First-principles data

According to MS0, tetragonal Hf3SiO8 in I-42m, #121 has a volume of 10.4 Å³/atom.
At the PET-MAD-S 1.6 (machine-learned potential) level, AlBN2 in P-4m2 shows a volume of 8.0 Å³/atom.
According to DFT (LDA), hexagonal scandium monotelluride (ScTe) in P63/mmc, #194 (at a pressure of 3 GPa) has a volume of 22.7 Å³/atom. In the lab, ScTe (P63/mmc) at ambient pressure shows a volume of 24.71 Å³/atom (293 K, diffraction).
According to DFT-r2SCAN, tetragonal zirconium titanium carbide (ZrTi3C4) in I4/mmm, #139 has a volume of 10.9 Å³/atom.
At the PBEsol+D3(BJ) level, rhombohedral Hg4ZnS4Se in R3m, #160 shows a volume of 24.1 Å³/atom.
At the TM level, Ti2WNi in Fm-3m shows a volume of 14.5 Å³/atom.
According to rev-vdW-DF2, rhombohedral copper yttrium telluride (CuYTe2) in R3m, #160 has a volume of 32.8 Å³/atom.
At the MACE-MPA-0 (machine-learned potential) level, Sr2MgN6C6O6 in R-3 shows a volume of 11.0 Å³/atom.
At the DFT-r2SCAN level, NbNS in Immm shows a volume of 14.5 Å³/atom.
According to DFT (LDA), SrMgS2O8 in R-3 has a volume of 10.9 Å³/atom.
According to SG4, tetragonal Mg-Ag-In compound Mg3Ag2In in P4/mmm, #123 has a volume of 19.2 Å³/atom.
According to vdW-DF-cx, tetragonal nickel antimonide (Ni3Sb) in I4/mmm, #139 has a volume of 12.6 Å³/atom. When Ni3Sb (Pmmn) is measured, the volume is 13.02 Å³/atom (diffraction).